Simulation summary

Ba3Cr4Sb(PO4)8 (space group P1) by r2SCAN+U → volume 13.2 Å³/atom
Sn$_{8}$CrPb$_{23}$Te$_{32}$ (space group Cm, No. 8) by r2SCAN+rVV10 → volume 33.4 Å³/atom
RhAgS$_{2}$ (space group P2$_{1}$/m, No. 11) by r2SCAN → volume 19.3 Å³/atom
NbWNi6 (space group Pmm2) by r2SCAN → volume 11.8 Å³/atom
Hf$_{2}$CN (space group R-3m, No. 166) by OFR2 → volume 12.0 Å³/atom
Al$_{4}$Na$_{3}$KS$_{6}$ (space group C2/m, No. 12) by r2SCAN+rVV10 → volume 21.7 Å³/atom
TiMo2B2 (space group P4/mbm) by r2SCAN → volume 11.2 Å³/atom
Sc$_{3}$K$_{2}$Te$_{6}$ (space group C2/m, No. 12) by r2SCAN+rVV10 → volume 33.8 Å³/atom
In$_{2}$AgSbTe$_{2}$ (space group I-4m2, No. 119) by r2SCANh → volume 34.3 Å³/atom
MoCo23Rh24As24 (space group Pm) by r2SCAN → volume 13.1 Å³/atom
LiSrSb (space group Pnma) by r2SCAN → volume 27.5 Å³/atom; vs lab value: volume 27.29 Å³/atom (diffraction)
ReMg$_{31}$C$_{48}$ (space group Cm, No. 8) by r2SCAN → volume 10.8 Å³/atom